Calculated properties

HSE06 predicts that CsAgHfF$_{6}$ in P312 has a lowest ω$_{opt}$(Γ) (< 0 if imaginary) of 33.88 cm-1.

GGA-PBEsol predicts that In7N2P4As in R3m has an average volume per atom of 22.8 Å³/atom.

HISS gives Cu$_{2}$Si in Fm$\bar{3}$m a calculated E$_{g}$ of 0.00 eV.

HISS+SOC gives ordered HgS$_{0.25}$Se$_{0.5}$Te$_{0.25}$ in I$\bar{4}$2m an average volume per atom of 28.9 Å³/atom.

GGA-PBEsol predicts that HfSnGe$_{2}$O$_{8}$ in Pmmm has a m$_{e}$* of 0.26 m_0.

LDA gives LiYSeTe in R3m an average volume per atom of 24.2 Å³/atom.

HSE06 predicts that Pt5Ag in P4/mmm (remark: without LO-TO splitting) has a top zone-centre optical mode of 191 cm-1.

r2SCANh predicts that Ba$_{4}$TeO$_{3}$ in Pm$\bar{3}$m has a calculated E$_{g}$ of 2.69 eV.

PET-MAD-S 1.6 (machine-learned potential) predicts that TiHfCAs in P63mc has a compression modulus of 159 GPa.

HSE06 gives Ba$_{6}$ZrSe$_{5}$O$_{3}$ in Fmm2 a calculated E$_{g}$ of 2.81 eV.

GGA-PBEsol gives CdSc$_{3}$O in Pm$\bar{3}$m a lowest ω$_{opt}$(Γ) (< 0 if imaginary) of 143.9 cm-1.

MACE-MPA-0 (machine-learned potential) predicts that Hf$_{2}$Au$_{3}$Rh in P4mm has a compression modulus of 177 GPa.

LDA predicts that wurtzite beryllia (at p = 6 GPa) has a calculated minimum direct energy gap of 7.852 eV. Experimentally, BeO (wurtzite, P63mc) at ambient pressure has a band gap of 10.6 eV.

GGA-PBEsol predicts that Al$_{4}$N$_{2}$PAs in Pmm2 has an average volume per atom of 15.1 Å³/atom.

r²SCAN predicts that Mg6ZrTe8 in Fm-3m has a m$_{e}$* of 0.23 m_0.

PET-OMat-S (machine-learned potential) predicts that ZnAu$_{2}$Al in P4/mmm (remark: doubtful: it relaxed to a cell whose proportions differ from the given one's by over 8%) has a modulus of rigidity (Hill average) of 9.48 GPa, a Young's modulus (Voigt–Reuss–Hill average) of 27.64 GPa, a c$_{11}$ of 115.6 GPa, a c$_{12}$ of 113.0 GPa, a c$_{13}$ of 108.8 GPa and a c$_{33}$ of 110.1 GPa.